At the DFT (r2SCAN) level, GaIn₂Zr (P4/mmm, #123) shows a volume of 20.7 Å³ per atom.
At the BEEF-vdW level, Pb₇Si₃ (R3m, #160) shows a volume of 35.9 Å³ per atom.
At the PET-MAD-S 1.6 (machine-learned potential) level, IrLaNaSr₂ (P4/mmm, #123) shows a volume of 39.4 Å³ per atom.
According to DFT (PBEsol), CsLiSe (P-6m2) has a volume of 29.8 Å³ per atom.
At the DFT (PBEsol) level, CuRhAg₄ (I422, #97) shows a volume of 16.1 Å³ per atom.
Experiment gives BiBaBS4 (C2/m) a volume of 24.76 Å³/atom (293 K, diffraction). At the SevenNet-0 (machine-learned potential) level, BiBaBS₄ (C2/m, #12) shows a volume of 25.8 Å³ per atom.
At the DFT (r2SCAN) level, SnHfGe₂O₈ (I4̄, #82) shows a volume of 10.3 Å³ per atom.
According to TPSS, ZrAuGe2 (P4/mmm) has a volume of 17.9 Å³ per atom.